Simulation summary

At the SevenNet-l3i5 (machine-learned potential) level, thortveitite (scandium pyrosilicate) (space group C2/m) (-1.2% isotropic strain within the (001) plane) shows an atomic volume of 12 Å3/atom. In the lab, unstrained Sc2Si2O7 (C2/m) shows a volume of 11.47 Å³/atom (diffraction). At the TPSSh level, ordered Mg$_{0.5}$Cd$_{0.5}$S$_{0.5}$Se$_{0.5}$ (space group P3m1) (at 4 GPa) shows a calculated smallest direct gap of 2.381 eV.